CoTaO4 (Cmm2); r2SCAN+U; theoretical density: 8.20 g/cc
HgWO4 (C2/c, monoclinic); HSE; theoretical smallest direct band-gap energy Eg,dir: 4.21 eV; theoretical density: 8.86 g/cc; energy above the lowest-energy combination of other phases: 9 meV per atom [experiment: density = 9.212 g/cm³ (monoclinic)]
MoCl2 (C2/m, monoclinic); r2SCAN+U+rVV10; theoretical density: 3.83 g/cc; energy above the lowest-energy combination of other phases: 140 meV per atom [experiment: MoCl2 (amorphous): density = 3.714 g/cm³ (298 K)]
Cs2In2ClF5 (I4mm, tetragonal); r2SCAN+rVV10; net spin moment: 0.00 μB/atom
Cr2SbAsO6 (R3, rhombohedral), transition: Curie; r2SCAN+rVV10 fit to orders, Monte Carlo; Curie point from a fit to magnetic orderings: 158 K
Sr2FeO3 (Immm, orthorhombic); r2SCAN+U; theoretical energy band gap: 1.69 eV
Ta4N5 (I4/m, tetragonal); GGA-PBE; ΔEf: -1.08 eV atom⁻¹
alpha-Mn2SiO4; r2SCAN+U; V/N: 11.6 Å³/atom [experiment: volume = 11.62 Å³/atom (diffraction)]
TaTe4I (P-1, triclinic); r2SCAN+rVV10; ΔEf: -0.32 eV atom⁻¹
RbSbF6 (I41, tetragonal); GGA-PBE; theoretical density: 1.86 g/cc; energy above the lowest-energy combination of other phases: 44 meV per atom; cohesive energy: 3.81 eV atom⁻¹
Ba2CrNpO6 (P4/mmm, tetragonal); r²SCAN; net spin moment: 0.00 μB/atom
Cs3MnO3 (P-1, triclinic); r²SCAN; theoretical density: 5.05 g/cc; energy above the lowest-energy combination of other phases: -46 meV per atom; cohesive energy: 3.62 eV atom⁻¹